DFT results

FH2In in P4/mmm, uniaxial [001] strain of -1.5% | r2SCAN meta-GGA | lattice constant a: 3.758 Å | lattice constant c: 4.226 Å | density: 3.780 g/cm³ | mean distance to the nearest neighbour: 1.937 Å | shortest distance from H to its first shell of neighbours: 1.879 Å | longest distance from H to its first shell of neighbours: 1.879 Å
La3NbO7 in Cmcm, +2% biaxial strain in the (001) plane | DFT (PBE) | lattice constant a: 11.43 Å | lattice constant b: 7.786 Å | lattice constant c: 7.732 Å | density: 6.003 g/cm³ | mean distance to the nearest neighbour: 2.185 Å | shortest distance from La to its first shell of neighbours: 2.382 Å [experimental value: La3NbO7 (Cmcm): a = 11.176, b = 7.639, c = 7.761 Å (polycrystal, X-ray diffraction, on the paper's own axes)]
ordered Mg0.75Zn0.25O in Cmmm, uniaxial [010] strain of -0.8% | DFT (PBE) | lattice constant a: 6.051 Å | lattice constant b: 8.470 Å | lattice constant c: 3.030 Å | density: 4.326 g/cm³ | mean distance to the nearest neighbour: 2.111 Å | shortest distance from Zn to its first shell of neighbours: 2.140 Å
Si2N2O (disilicon dinitride oxide) in Cmc21, under an applied pressure of 8 GPa | DFT (PBEsol) | lattice constant a: 8.740 Å | lattice constant b: 5.338 Å | lattice constant c: 4.765 Å | density: 2.993 g/cm³ | mean distance to the nearest neighbour: 1.659 Å | shortest distance from O to its first shell of neighbours: 1.625 Å [experimental value: Si2N2O (Cmc21): a = 8.872, b = 5.492, c = 4.849 Å (diffraction, on the paper's own axes); Si2N2O (sinoite, Cmc21) at ambient pressure: density = 2.84 g/cm³ (calculated from X-ray cell)]
Cs2CaSnBr6 in P4/mmm, at 0.5 GPa | DFT (PBE) | lattice constant a: 5.798 Å | lattice constant c: 11.60 Å | density: 3.851 g/cm³ | mean distance to the nearest neighbour: 3.119 Å | shortest distance from Sn to its first shell of neighbours: 2.899 Å | longest distance from Sn to its first shell of neighbours: 2.949 Å
Br2CsISn in Amm2, uniaxial [001] strain of +2% | DFT (PBEsol) | lattice constant a: 6.178 Å | lattice constant b: 8.035 Å | lattice constant c: 8.298 Å | density: 4.340 g/cm³ | mean distance to the nearest neighbour: 3.154 Å | shortest distance from Cs to its first shell of neighbours: 4.017 Å
Ga3InSSe3 in P3m1, under an applied pressure of 1.5 GPa | r2SCAN+D3(BJ) | lattice constant a: 3.739 Å | lattice constant c: 15.72 Å | density: 5.174 g/cm³ | mean distance to the nearest neighbour: 2.454 Å | shortest distance from In to its first shell of neighbours: 2.578 Å | longest distance from In to its first shell of neighbours: 2.593 Å
TiO2 (titania) in Fd-3m | DFT-LDA | lattice constant a: 8.292 Å | density: 1.861 g/cm³ | mean distance to the nearest neighbour: 1.795 Å [experimental value: TiO2 (phase not stated): density = 4.17 g/cm³]
Bi2OSi2 in I4/mmm, under an applied pressure of 2 GPa | DFT (PBE) | lattice constant a: 5.295 Å | lattice constant c: 10.42 Å | density: 5.571 g/cm³ | mean distance to the nearest neighbour: 2.110 Å | shortest distance from O to its first shell of neighbours: 1.637 Å | longest distance from O to its first shell of neighbours: 1.637 Å
In8P7As in R3 | DFT (PBEsol) | lattice constant a: 10.19 Å | lattice constant c: 12.46 Å | density: 5.384 g/cm³ | mean distance to the nearest neighbour: 2.538 Å
Au2CoCu in C2/m, (100) biaxial strain, ε = -1% | DFT (PBEsol) | lattice constant a: 8.726 Å | lattice constant b: 2.714 Å | lattice constant c: 4.849 Å | density: 15.15 g/cm³ | mean distance to the nearest neighbour: 2.660 Å | shortest distance from Cu to its first shell of neighbours: 2.658 Å
Co3Ni3Sn4S4 in Cm, -0.8% biaxial strain in the (001) plane | DFT (PBEsol) | lattice constant a: 9.142 Å | lattice constant b: 5.281 Å | lattice constant c: 9.331 Å | density: 7.468 g/cm³ | mean distance to the nearest neighbour: 2.285 Å | shortest distance from Ni to its first shell of neighbours: 2.139 Å
Hf2O8SiSn in Pm | DFT (PBEsol) | lattice constant a: 4.630 Å | lattice constant b: 3.101 Å | lattice constant c: 9.335 Å | density: 7.829 g/cm³ | mean distance to the nearest neighbour: 1.946 Å | β of the conventional cell: 91.13 °
AgAuBi2K4 in C2/m, (100) biaxial strain, ε = -1% | r2SCAN meta-GGA | lattice constant a: 8.286 Å | lattice constant b: 10.55 Å | lattice constant c: 6.405 Å | density: 5.213 g/cm³ | mean distance to the nearest neighbour: 3.176 Å | shortest distance from Au to its first shell of neighbours: 2.764 Å
AsFSn in F-43m, under an applied pressure of 6 GPa | DFT (PBE) | lattice constant a: 6.082 Å | density: 6.279 g/cm³ | mean distance to the nearest neighbour: 2.633 Å | shortest distance from As to its first shell of neighbours: 2.633 Å | longest distance from As to its first shell of neighbours: 2.633 Å | change in volume: -6.959 %
Cu2ZnSnO4 in P4mm, at 6 GPa | r2SCAN+D3(BJ) (remark: doubtful: the cell's symmetry or starting geometry may have kept it from a lower structure) | lattice constant a: 3.893 Å | lattice constant c: 6.456 Å | density: 6.368 g/cm³ | mean distance to the nearest neighbour: 1.984 Å | shortest distance from Cu to its first shell of neighbours: 1.950 Å | longest distance from Cu to its first shell of neighbours: 1.970 Å
GeRb2S3 in C2/m, (100) biaxial strain, ε = -1% | DFT (PBE) | lattice constant a: 13.75 Å | lattice constant b: 6.932 Å | lattice constant c: 9.783 Å | density: 2.958 g/cm³ | mean distance to the nearest neighbour: 2.601 Å | shortest distance from S to its first shell of neighbours: 2.186 Å
Fe3Mn in Pmm2, (010) biaxial strain, ε = +1.6% | DFT (PBEsol) | lattice constant a: 2.477 Å | lattice constant b: 3.827 Å | lattice constant c: 4.285 Å | density: 9.095 g/cm³ | mean distance to the nearest neighbour: 2.386 Å | shortest distance from Mn to its first shell of neighbours: 2.386 Å
Rh2SrV2 in Fddd | DFT (PBE) | lattice constant a: 5.829 Å | lattice constant b: 10.79 Å | lattice constant c: 12.98 Å
BaVO3 in P1 | PBE+U | lattice constant a: 5.750 Å | lattice constant b: 5.758 Å | lattice constant c: 11.80 Å
Ni3Sn4 in C2/m, (100) biaxial strain, ε = -2% | DFT (PBEsol) | lattice constant a: 12.31 Å | lattice constant b: 3.953 Å | lattice constant c: 5.084 Å | density: 9.014 g/cm³ | mean distance to the nearest neighbour: 2.545 Å | shortest distance from Ni to its first shell of neighbours: 2.508 Å [experimental value: Ni3Sn4 (C2/m): a = 12.214, b = 4.06, c = 5.219 Å (diffraction, on the paper's own axes); unstrained Ni3Sn4 (C2/m): density = 8.65 g/cm³ (298 K)]
KO3SrV in Cmce | PBE+U | lattice constant a: 5.818 Å | lattice constant b: 11.41 Å | lattice constant c: 12.47 Å
AlB3N4 in Pmm2 | r2SCAN+D3(BJ) | lattice constant a: 2.631 Å | lattice constant b: 6.698 Å | lattice constant c: 4.688 Å | density: 2.320 g/cm³ | mean distance to the nearest neighbour: 1.495 Å
MoSnTe6Ti in Cm, (001) biaxial strain, ε = -1% | rev-vdW-DF2 | lattice constant a: 14.55 Å | lattice constant b: 3.695 Å | lattice constant c: 9.246 Å | density: 7.038 g/cm³ | mean distance to the nearest neighbour: 2.777 Å | shortest distance from Sn to its first shell of neighbours: 2.943 Å